Simulation summary

Q: What does r²SCAN+rVV10 shifted to the HSE06 gap give for Rb₂RuCl₄F₂ [C2/m]?
A: The zero-frequency electronic refractive index is 1.77, the high-frequency dielectric constant ε_∞ is 3.13, the index of refraction at 589 nm is 1.82, the birefringence Δn at long wavelengths is 0.145, the 589 nm birefringence is 0.178 and the direct absorption edge (α = 1 μm⁻¹) is 3.48 eV.

Q: What does r²SCAN+U+rVV10 shifted to the HSE06 gap give for brucite-type Mn(OH)₂?
A: The zero-frequency electronic refractive index is 1.72, the high-frequency dielectric constant ε_∞ is 2.94, the index of refraction at 589 nm is 1.74, the birefringence Δn at long wavelengths is 0.026, the 589 nm birefringence is 0.037 and the Abbe value is 39.
When it is measured, the refractive index is 1.724 (pyrochroite, at 589 nm) and the size of the birefringence is 0.04 (at 589 nm, optically negative).

Q: What does r²SCAN shifted to the HSE06 gap + SOC give for Cs2LiLaAt6 [Fm-3m]?
A: The zero-frequency electronic refractive index is 2.09, the high-frequency dielectric constant ε_∞ is 4.38, the index of refraction at 589 nm is 2.23, the Abbe value is 9.1, the direct absorption edge (α = 1 μm⁻¹) is 3.12 eV and the calculated onset–gap separation (E_onset − E_gap) is 0.08 eV.

Task: estimate the r²SCAN+rVV10 shifted to the HSE06 gap result for RbLiThCl₆ [P3̄1c].
Answer: zero-frequency electronic refractive index 1.63, high-frequency dielectric constant ε_∞ 2.66, index of refraction at 589 nm 1.65, birefringence Δn at long wavelengths 0.013, 589 nm birefringence 0.014 and Abbe value 46

Task: estimate the r²SCAN+U shifted to the HSE06 gap result for Ca₃V₅O₁₂ [C2/c].
Answer: zero-frequency electronic refractive index 2.23, high-frequency dielectric constant ε_∞ 4.96, index of refraction at 589 nm 2.66, birefringence Δn at long wavelengths 0.063, 589 nm birefringence 0.252 and direct absorption edge (α = 1 μm⁻¹) 2.14 eV

Q: What does r²SCAN+rVV10 shifted to the HSE06 gap give for Rb3CeTb3Se8 [R-3m]?
A: The zero-frequency electronic refractive index is 2.27, the high-frequency dielectric constant ε_∞ is 5.17, the index of refraction at 589 nm is 2.52, the birefringence Δn at long wavelengths is 0.204, the 589 nm birefringence is 0.383 and the direct absorption edge (α = 1 μm⁻¹) is 2.35 eV.

Q: What does r²SCAN+U+rVV10 shifted to the HSE06 gap give for TlYCrBr6 [C2]?
A: The zero-frequency electronic refractive index is 1.87, the high-frequency dielectric constant ε_∞ is 3.52, the index of refraction at 589 nm is 1.92, the birefringence Δn at long wavelengths is 0.032, the 589 nm birefringence is 0.036 and the Abbe value is 23.

Q: What does r²SCAN+rVV10 shifted to the HSE06 gap give for C14H16MgN2O12 [P-1]?
A: The zero-frequency electronic refractive index is 1.73, the high-frequency dielectric constant ε_∞ is 3.00, the index of refraction at 589 nm is 1.78, the birefringence Δn at long wavelengths is 0.281, the 589 nm birefringence is 0.325 and the Abbe value is 20.